Calculated properties

Q: What does HSE06, as a correction to r2SCAN+rVV10 give for the (0001) surface of titanium(IV) carbonate (Ti(CO₃)₂) (P3̄, no. 147)?
A: The ionisation energy (IE) of the most stable crystal face calculated with HSE06 is 8.95 eV and the depth of the HSE06 conduction band minimum below the vacuum level is 5.01 eV.

Task: estimate the r2SCAN+rVV10 result for Ag₃In₂(PO₄)₃ (C2/c, no. 15).
Answer: density 5.74 g/cc, energy above the convex hull of competing phases -5 meV/atom and cohesive energy Ec 4.87 eV atom⁻¹

Q: What does DFT-r2SCAN give for the (100) surface of Ag₂₄NbSb₇S₃₂ (Cm, no. 8)?
A: The E_surf is 0.18 J/m².

Task: estimate the DFT-r2SCAN result for CuTaO₃ (C2/m, no. 12).
Answer: density 7.08 g/cc, energy above the convex hull of competing phases 42 meV/atom and cohesive energy Ec 6.32 eV atom⁻¹

Q: What does DFT-PBEsol give for A15 Nb₃Os?
A: The modulus of rigidity (G) is 95 GPa and the modulus of elasticity is 253 GPa.

Q: What does DFT-r2SCAN give for the (110) surface of antiperovskite Lu₃InN?
A: The WF is 2.95 eV.

Q: What does DFT-r2SCAN give for Fe₃AlC (R3̄m, no. 166)?
A: The volume is 11.1 A^3/atom.

Task: estimate the DFT-PBEsol result for titanium aluminium carbide 312 (Ti₃AlC₂) (P6₃/mmc, no. 194).
Answer: modulus of rigidity (G) 135 GPa and modulus of elasticity 320 GPa
Experiment gives it a shear modulus of 124 GPa (295 K, pulse-echo ultrasound) and a Young's modulus of 297.5 GPa (295 K, pulse-echo ultrasound).

Task: estimate the r2SCAN+rVV10 result for BGGS (BaGa₂GeS₆) (P1, no. 1).
Answer: density 3.90 g/cc, energy above the convex hull of competing phases -20 meV/atom and cohesive energy Ec 4.21 eV atom⁻¹
In the lab, BaGa2GeS6 (trigonal, R3) shows a density of 3.902 g/cm³ (calculated from lattice parameters, X-ray).

Q: What does DFT-HSE06 give for Sr3Bi2Se6 (Cmcm)?
A: The computed smallest direct gap is 2.19 eV and the computed band-gap energy (incl. SOC) is 1.45 eV.

Q: What does r2SCANh give for Ba15SrCu16O24 (Cm)?
A: The magnetic moment is 0.00 Bohr magnetons per atom.

Q: What does DFT-r2SCAN give for YMoNF (Pnma, no. 62) (no spin)?
A: The volume is 16.1 A^3/atom.